Crystal; Symmetry; Case; Theory; Remark; Result; observed
In3PSb2; P3m1, #156; Pb(In) center (next to 4 Sb), 1/12 substitution; optB88-vdW; doubtful: it includes the strain energy of another functional's geometry; energy of substitution 0.84 eV; -
cubic Laves phase V2Zr; -; Hf(Zr) center, 1/8 substitution; SevenNet-l3i5 (machine-learned potential); -; energy of substitution -0.09 eV; -
AlH3; Pnnm; (010) surface, 11.0 Å film; DFT (PBE); -; VBM depth below vacuum 6.27 eV; -
Mo4W3; R3m, #160; Ta(W) center (next to 4 Mo and 4 W), 1/12 substitution; SevenNet-l3i5 (machine-learned potential); -; energy of substitution -0.52 eV; -
CrLi2O3; C2/c, #15; -; MACE-MPA-0 (machine-learned potential); -; volume per atom 10.5 Å³/atom; -
GeSi9C4; Cm; neutral Si vacancy (site 5 of 9), 42-atom cell; r2SCAN meta-GGA; -; density of states N(E) averaged over approximately EF ± 0.4 eV 0.152 states/eV per atom; -
rhombohedral tungsten(IV) sulfide; -; atomically thin sheet, 2-layer slab; HSE06@PBE; -; computed bandgap energy 1.89 eV; WS2 (R3m): optical gap 1.95 eV (film, 1 layer, 295 K, micro-photoluminescence peak)
orthorhombic perovskite caesium lead bromide (010) surface; -; film 9.3 angstroms in thickness; DFT (PBE); -; specific surface energy 0.13 J/m²; -
C2TaV; P-6, #174; -; PET-OMAD-S (machine-learned potential); -; ΔHf -0.08 eV/atom; -
graphite (carbon); P63/mmc, #194; Va(C)[0] center (site 2 of 2), supercell of 48 atoms; HSE06 hybrid DFT; doubtful; "total spin moment ms of the cell 0.500 Bohr magnetons; maximum site-projected spin moment 0.038 Bohr magnetons"; -
Al2AsIn3P4 (11-20) surface; R3m, #160; film 8.1 angstroms in thickness; PET-OMat-S (machine-learned potential); -; specific surface energy 0.58 J/m²; -
Au5Ag; C2/m; (110) surface, 8.2 Å film; r2SCAN meta-GGA; -; electron work function 4.81 eV; -
InBi; P63/mmc; (10-10) surface, 7.2 Å film; DFT (PBEsol); -; computed bandgap energy 0.00 eV; -
Cu4OSe; P-43m, #215; -; r2SCAN+rVV10; -; ΔHf -0.18 eV/atom; -
cubic Laves phase Cu2Mg; -; Va(Cu)[0] center, Mg-rich environment, 24 atoms per supercell; DFT (PBE); -; ΔEf 0.88 eV; -
AsBrZn2 (11-20) surface; R3m, #160; film 6.1 angstroms in thickness; PBEsol+D3(BJ); -; CBM depth below vacuum 3.60 eV; -
Ge3Si2Sn; I-4m2, #119; C(Ge) center (next to 4 Si), doped with 16.7% carbon; DFT (PBE); -; computed gap between the highest occupied and lowest unoccupied levels 0.000 eV; -
Hf (hafnium metal); Fm-3m, #225; (110) face, film 9.4 angstroms in thickness; DFT (PBEsol); -; specific surface energy 1.93 J/m²; -
Al8Cu2RhTi; P422, #89; O(i)[0] center, supercell of 24 atoms; DFT (PBEsol); -; density of states N(E) averaged over approximately EF ± 0.4 eV 0.422 states/eV per atom; -
Ti2CoNiSi8; Cmmm; neutral Ni-on-Si antisite (next to 2 Co, 4 Si and 2 Ti), 24-atom cell; r2SCAN meta-GGA; -; density of states N(E) averaged over approximately EF ± 0.4 eV 0.416 states/eV per atom; -
Al8MoTi3; Amm2, #38; C(i)[0] center, 36-atom simulation cell, with respect to the elemental phases; optB88-vdW; doubtful: it includes the strain energy of another functional's geometry; ΔEf 0.19 eV; -
LiBi2NbO6; Pm; -; DFT (PBEsol); -; "cell parameter a 5.387 Å; unit cell dimension b 3.739 Å; c lattice constant 8.043 Å; mass density 6.348 g/cm³; mean nearest-neighbor separation 2.017 Å; lattice parameter β (conventional cell) 97.63 °"; -
In2SSe; P63mc, #186; atomically thin sheet, 3-layer slab; rVV10; -; effective mass of electrons 0.16 m₀; -
fcc metallic silver; -; -; DFT (PBE); -; "density of states N(E) averaged over approximately EF ± 0.4 eV 0.301 states/eV per atom; free-carrier plasma energy averaged over all directions 8.965 eV; bulk resistivity × MFP, directional mean 8.700 10⁻¹⁶ Ω m²"; plasma energy 9.17 eV (Drude fit to measured dielectric function)
Ag2NiPd (110) surface; Pmmm, #47; film 4.6 angstroms in thickness; DFT (PBE); -; electron work function 4.86 eV; -
L10 CuNi; -; -; DFT (PBEsol); -; Debye temperature from elastic constants 417.3 K; -
SmSI-type hafnium chloronitride; -; N(i)[0] center, biaxial ε∥ = +1.6%, (0001) plane in the ordered lattice's basis, cell size 24 atoms; PBE+D3(BJ); -; largest displacement magnitude among host-lattice atoms 0.909 Å; -
Ca2F6Pb (10-10) surface; P-3m1, #164; film 10.4 angstroms in thickness; PBE0@PBE; -; VBM depth below vacuum 8.34 eV; -
AgAl5; C2/m, #12; In(Al) center (next to 2 Ag and 10 Al), 1/30 substitution; DFT (PBEsol); -; density of states N(E) averaged over approximately EF ± 0.4 eV 0.360 states/eV per atom; -
MgCr2O4 (magnesium chromite); I41/amd, #141; Va(Mg)[0] center, supercell of 28 atoms; PBE+U; -; "total spin moment ms of the cell 0.002 Bohr magnetons; maximum site-projected spin moment 2.951 Bohr magnetons"; -
rhombohedral elemental antimony (0001) surface; -; film 18.4 angstroms in thickness; DFT (PBEsol); -; specific surface energy 0.29 J/m²; -
TaWSi4; Cmmm; (010) surface, 11.9 Å film; DFT (PBE); -; density of states N(E) averaged over approximately EF ± 0.2 eV 0.401 states/eV per atom; -